Computed values

- BaVSnF6 (P1): DSH calculated widest gap near the Fermi level 4.318 eV, calculated gap between filled and empty levels 4.318 eV, largest spin moment on one atom 2.406 μB
- Mg3Nb2O8 (C2/m), Cl substituting for O (next to 1 Nb), 1 in 16: TM calculated widest gap near the Fermi level 3.927 eV, calculated gap between filled and empty levels 0.000 eV
- Bi2S3 (P-1), neutral S vacancy (4-fold site), 30-atom cell: DD-r2SCANH calculated widest gap near the Fermi level 1.325 eV, calculated gap between filled and empty levels 1.325 eV; vs measured: undoped Bi2S3 (Pnma): band gap = 1.3 eV (direct)
- TiPtO4 (I41md): r2SCANh calculated widest gap near the Fermi level 1.948 eV, calculated gap between filled and empty levels 1.948 eV
- Cs2MnCl4 (C2/m), Bi_Mn center, 1 of 4 replaced: DD-RSH-CAM (remark: doubtful) calculated widest gap near the Fermi level 2.611 eV
- Sr3B2O6 (R-3c): HSE06 calculated widest gap near the Fermi level 6.209 eV, calculated gap between filled and empty levels 6.209 eV
- LiScTi2O6 (R3): HSE06 calculated widest gap near the Fermi level 4.996 eV, calculated gap between filled and empty levels 4.996 eV
- Hg2ZnSeTe2 (P3m1), V_Se× center, 24-atom simulation cell: HSE06 calculated widest gap near the Fermi level 0.720 eV, calculated gap between filled and empty levels 0.720 eV
- CdHgGeSe4 (I-4), Cd_Hg× center, 35-atom simulation cell: B3LYP calculated widest gap near the Fermi level 1.918 eV, calculated gap between filled and empty levels 1.918 eV
- NaLi2BiBr6 (R3): HSE06 calculated widest gap near the Fermi level 4.191 eV, calculated gap between filled and empty levels 4.191 eV
- ScIn2GaO6 (Cm): HSE06 calculated widest gap near the Fermi level 3.690 eV, calculated gap between filled and empty levels 3.690 eV
- Sn2PtS2Se4 (P3m1): r²SCAN calculated widest gap near the Fermi level 0.386 eV, calculated gap between filled and empty levels 0.386 eV
- SnGe2Si4 (Imm2): GW (G0W0 from r2SCAN) calculated widest gap near the Fermi level 0.536 eV, calculated gap between filled and empty levels 0.536 eV
- Hf9Se2S16 (R3m), far configuration: r2SCAN+D3(BJ) calculated widest gap near the Fermi level 1.324 eV, calculated gap between filled and empty levels 1.324 eV
- Sn5Ge4Si3 (P3m1): B1WC (remark: doubtful) calculated widest gap near the Fermi level 0.277 eV, calculated gap between filled and empty levels 0.277 eV
- Ag2ZnSiO4 (Pc), Au_Zn center, 1 of 4 replaced: AM05+U (remark: doubtful) calculated widest gap near the Fermi level 0.391 eV
- RbK2SbBr6 (R3): HSE06 calculated widest gap near the Fermi level 3.917 eV, calculated gap between filled and empty levels 3.917 eV
- 6H-perovskite Ba3LaRu2O9: HSE03 (remark: doubtful: the run may have ended in a false, metastable or unconverged electronic or spin state) calculated widest gap near the Fermi level 1.280 eV, calculated gap between filled and empty levels 0.000 eV
- SrHfO3 (R-3c): HSE06 calculated widest gap near the Fermi level 5.760 eV, calculated gap between filled and empty levels 5.760 eV; vs measured: SrHfO3 (cubic perovskite, Pm-3m): band gap = 6.1 eV
- K2CuP (Cmcm): r²SCAN calculated widest gap near the Fermi level 1.322 eV, calculated gap between filled and empty levels 1.322 eV
- GeP, As_P center in a sheet, 1 of 18 replaced: PBEsol calculated widest gap near the Fermi level 1.270 eV, calculated gap between filled and empty levels 1.270 eV
- NaAgV2O4F4 (P2/c), Mo_V center, 1 of 8 replaced: PBEsol (remark: doubtful) calculated widest gap near the Fermi level 1.523 eV
- MgHg3Se2Te2 (Cmm2), As_Se center, 1 of 8 replaced: HSE06 calculated widest gap near the Fermi level 0.593 eV, calculated gap between filled and empty levels 0.000 eV
- pyrochlore Ca2Ta2O7: r2SCANh calculated widest gap near the Fermi level 3.562 eV, calculated gap between filled and empty levels 3.562 eV
- Sc2CdSnO6 (R3), Sn_Cd× center, 40-atom simulation cell: HISS (remark: doubtful) calculated widest gap near the Fermi level 2.911 eV
- tetragonal CsAgCl2, Cu_i× center, 32-atom simulation cell: r2SCAN0 calculated widest gap near the Fermi level 3.271 eV, largest spin moment on one atom 0.043 μB; vs measured: CsAgCl2 (Cmcm): optical gap = 4.38 eV (powder, indirect, microcrystals grown with NaCl additive (Na/Ag = 0.5), Tauc plot)
- hexagonal ZnSe, Cr_Zn center, 1 of 18 replaced: HSE06 (remark: doubtful) calculated widest gap near the Fermi level 1.701 eV, calculated gap between filled and empty levels 1.701 eV; vs measured: undoped ZnSe (wurtzite, P63mc): band gap = 2.8 eV (0 K, direct)
- BaH4O2Br2 (C2/c), V_H× center (site 1 of 2), 36-atom simulation cell: HSE06 calculated widest gap near the Fermi level 3.200 eV, calculated gap between filled and empty levels 2.472 eV, net spin moment of the cell 1 μB, largest spin moment on one atom 0.285 μB
- La2Sn2O7 (Fd-3m), Nd substituting for La, 1 in 8: PBEsol calculated widest gap near the Fermi level 1.773 eV, calculated gap between filled and empty levels 0.445 eV; vs measured: undoped La2Sn2O7 (pyrochlore, Fd-3m): band gap = 4.5 eV
- Mg5Zn3O8 (P2/m), V_Mg× center (site 2 of 3), 32-atom simulation cell: HSE06 calculated widest gap near the Fermi level 4.072 eV, calculated gap between filled and empty levels 0.141 eV, net spin moment of the cell 2 μB, largest spin moment on one atom 0.253 μB
- BaCaZnBi2 (Cmc21): HSE06 calculated widest gap near the Fermi level 0.408 eV, calculated gap between filled and empty levels 0.408 eV
- scheelite-type ScVO4, Pb_V center, 1 of 4 replaced: HSE06 calculated widest gap near the Fermi level 2.960 eV, calculated gap between filled and empty levels 0.037 eV, net spin moment of the cell 1 μB, largest spin moment on one atom 0.258 μB; vs measured: undoped ScVO4 (I41/amd): optical gap = 3.49 eV (77 K, lowest band of the luminescence excitation spectrum)